Formula & Space group & System & Method & Remark & Magnetic moment [μ_B/atom] & observed \\
\hline
CrPt₂ & #71 & in the unit cell of NbPt₂ & r2SCAN+rVV10 & - & 0.98 & - \\
Fe₆PdPt & #225 & uniaxial [001] strain of +1.5%, laterally clamped & WC & - & 2.09 & - \\
Mn7Fe2O6 & C2/m & - & GGA-PBEsol & - & 1.45 & - \\
Br₂Cl₄CsMnTl & #119 & - & HSE & - & 0.33 & - \\
Lu₃OTi & #123 & in the unit cell of Gd₃TiO & HSE & - & 0.63 & - \\
AlO₃Ti & #62 & uniaxial [010] strain of +1.5% & r²SCAN & - & 0.20 & - \\
CrKSe₂ & #166 & - & GGA-PBEsol & - & 0.75 & saturation moment per atom = 0.6825 μB (in a saturating field, 2 K, vibrating-sample magnetometry) \\
Al₄Co₅Ti & #123 & uniaxial [110] strain of +3% & GGA-PBEsol & - & 0.05 & - \\
L10 iron platinum & - & - & r2SCAN-L & - & 1.68 & net moment = 1.7 μB/atom \\
MnCuZn6 & P4/mmm & +2% biaxial strain in the (001) plane & LDA & - & 0.36 & - \\
CoFeSi & #62 & under an applied pressure of 5 GPa & GGA-PBEsol & - & 0.19 & - \\
Ga₈RuU₂ & #123 & uniaxial [001] strain of +2.4% & mBEEF & not the ground state; doubtful & 0.42 & - \\
AgCrTeF2 & P4/mmm & spins parallel & HSE & - & 0.65 & - \\
Sr3NiO4 & Pm-3m & on the lattice of Sr3PbO4 & GGA-PBEsol & - & 0.25 & - \\
Cu₅Mn & #65 & - & GGA-PBEsol & - & 0.63 & - \\
Dy₂Ge₂La₂O & #139 & - & r²SCAN & - & 1.44 & - \\